{"formula": "PbSnSeTe", "sg": "Pmm2, orthorhombic", "case": "neutral vacant Se site (next to 4 Pb and 2 Sn), 32-atom supercell", "xc": "LC-ωPBE+SOC", "computed widest band gap in the vicinity of the Fermi level [eV]": 2.785, "computed ε(lowest unoccupied) − ε(highest occupied) [eV]": 2.785}
{"formula": "K2MoO3S", "sg": "C2/m, monoclinic", "xc": "mBEEF", "computed widest band gap in the vicinity of the Fermi level [eV]": 3.392, "computed ε(lowest unoccupied) − ε(highest occupied) [eV]": 3.392}
{"formula": "Sn2PO4Cl", "sg": "Ama2, orthorhombic", "xc": "r2SCAN+rVV10", "computed widest band gap in the vicinity of the Fermi level [eV]": 2.952, "computed ε(lowest unoccupied) − ε(highest occupied) [eV]": 2.952}
{"formula": "FrAsTeO6", "sg": "P312, trigonal", "xc": "PBEsol", "computed widest band gap in the vicinity of the Fermi level [eV]": 2.818, "computed ε(lowest unoccupied) − ε(highest occupied) [eV]": 2.818}
{"formula": "quadruple perovskite CaCu3Mn4O12", "sg": "Im-3", "xc": "MS0", "remark": "doubtful: the moment doesn't fit the electron count, so bands are partly filled on this k-mesh", "computed widest band gap in the vicinity of the Fermi level [eV]": 0.703, "computed ε(lowest unoccupied) − ε(highest occupied) [eV]": 0.000}
{"formula": "palladium vanadium sulfide (Pd3V2S8)", "case": "substitutional P on the S site (3-fold site) in a sheet, 3.12% P doping", "xc": "HSE06", "remark": "doubtful: the cells may differ in a second way, such as a distortion that only some of them made, so their differences needn't come from the stated change", "computed widest band gap in the vicinity of the Fermi level [eV]": 1.070, "computed ε(lowest unoccupied) − ε(highest occupied) [eV]": 1.070, "total spin magnetic moment of the cell [μB]": 1}
{"formula": "Ga3Al5P5As3", "sg": "Cm", "case": "Si substituting for Al (site 2 of 5), 10% Si", "xc": "DD-RSH-CAM", "computed widest band gap in the vicinity of the Fermi level [eV]": 1.616, "computed ε(lowest unoccupied) − ε(highest occupied) [eV]": 0.000}
{"formula": "silver zinc indium selenide (AgZnInSe3)", "sg": "Cm, monoclinic", "case": "substitutional Ga on the In site, 1 in every 6 substituted", "xc": "HISS", "computed widest band gap in the vicinity of the Fermi level [eV]": 1.379, "computed ε(lowest unoccupied) − ε(highest occupied) [eV]": 1.379}
{"formula": "Zn4STe3", "sg": "P3m1, trigonal", "case": "substitutional Bi on the Te site (site 2 of 3), 1 in every 12 substituted", "xc": "HSE06", "remark": "doubtful", "computed widest band gap in the vicinity of the Fermi level [eV]": 0.715, "total spin magnetic moment of the cell [μB]": 0.000, "largest on-site spin moment [μB]": 0.000}
{"formula": "copper niobium oxide (Cu3Nb2O8)", "sg": "P-1, triclinic", "case": "substitutional Lu on the Nb site, 1 in every 4 substituted", "xc": "HSE06", "remark": "not the ground state; doubtful", "computed widest band gap in the vicinity of the Fermi level [eV]": 1.911, "observed": "Cu3Nb2O8 (P-1): band gap 2.5 eV (film, 145 nm, 295 K, UV-vis absorption edge)"}
{"formula": "gallium aluminum nitride (Ga2Al3N5)", "sg": "I-4m2, tetragonal", "case": "substitutional Pb on the Al site (site 1 of 2), 1 in every 15 substituted", "xc": "HISS", "computed widest band gap in the vicinity of the Fermi level [eV]": 2.762, "computed ε(lowest unoccupied) − ε(highest occupied) [eV]": 1.311, "total spin magnetic moment of the cell [μB]": 1, "largest on-site spin moment [μB]": 0.178, "observed": "Al0.6Ga0.4N (alloy, wurtzite, P63mc): band gap 4.72 eV (film, 295 K, optical transmission)"}
{"formula": "indium gallium nitride (In5GaN6)", "sg": "Cm, monoclinic", "xc": "HISS", "computed widest band gap in the vicinity of the Fermi level [eV]": 1.590, "computed ε(lowest unoccupied) − ε(highest occupied) [eV]": 1.590}